We ran r²SCAN+U on La<sub>13</sub>Ti<sub>10</sub>OsO<sub>42</sub> (R3) and found that its V/N is 12.4 Å³/atom. When Hf<sub>2</sub>NbO<sub>6</sub> (P2<sub>1</sub>/c) is calculated with r²SCAN, the V/N is 12.3 Å³/atom. We ran r²SCAN on SrCdAlF7 (Pnma) and found that its V/N is 13.4 Å³/atom. When Cu<sub>2</sub>GeO<sub>5</sub> (Pnma) is calculated with r²SCAN, the V/N is 11.7 Å³/atom. We ran r²SCAN+rVV10 on Sc<sub>2</sub>HfS<sub>5</sub> (C2/m) and found that its V/N is 22.0 Å³/atom. We ran r²SCAN on MgMoO (Cm) and found that its V/N is 11.5 Å³/atom. We ran r²SCAN on Sr<sub>2</sub>YBiSe<sub>5</sub> (P4/mmm) and found that its V/N is 30.4 Å³/atom. When TaN2 (P-1) is calculated with r²SCAN, the V/N is 15.0 Å³/atom. We ran r²SCAN+U on NiInO<sub>3</sub> (R3) and found that its V/N is 10.9 Å³/atom. We ran r²SCAN on Ni2BeSi2 (P3m1) and found that its V/N is 11.3 Å³/atom. We ran HSE on Ba4CoS5 (P21/m) and found that its V/N is 29.4 Å³/atom. We ran r²SCAN+rVV10 on YNi4PSe4 (P3) and found that its V/N is 18.9 Å³/atom. When ZnBe<sub>2</sub>S<sub>3</sub> (I-4m2) is calculated with r²SCAN+rVV10, the V/N is 15.9 Å³/atom. We ran r²SCAN on VZnC (P1) and found that its V/N is 11.5 Å³/atom. We ran r²SCAN+rVV10 on Nb2VS9 (P21/m) and found that its V/N is 18.4 Å³/atom. When Cu<sub>5</sub>GaO<sub>4</sub> (P2<sub>1</sub>/c) is calculated with r²SCAN, the V/N is 11.7 Å³/atom. When Ni3V2O8 (Cmce) is calculated with r²SCAN+U, the V/N is 10.7 Å³/atom. Experimentally, it has a volume of 10.74 Å³/atom (diffraction). We ran HSE on La5Cr5O14 (C2/c) and found that its V/N is 12.1 Å³/atom. When LaBiZnO4 (P212121) is calculated with r²SCAN+rVV10, the V/N is 15.2 Å³/atom. We ran r²SCAN on Mn<sub>4</sub>CoIr (P4/mmm) and found that its V/N is 13.3 Å³/atom. When NbCu4 (Immm) is calculated with r²SCAN, the V/N is 12.8 Å³/atom. When HfMoO<sub>4</sub> (P2<sub>1</sub>/c) is calculated with r²SCAN+U, the V/N is 11.9 Å³/atom. We ran HSE on Zn<sub>2</sub>HfGeO<sub>6</sub> (C2/m) and found that its V/N is 12.4 Å³/atom. We ran r²SCAN+U on IrWO<sub>6</sub> (R-3) and found that its V/N is 12.9 Å³/atom.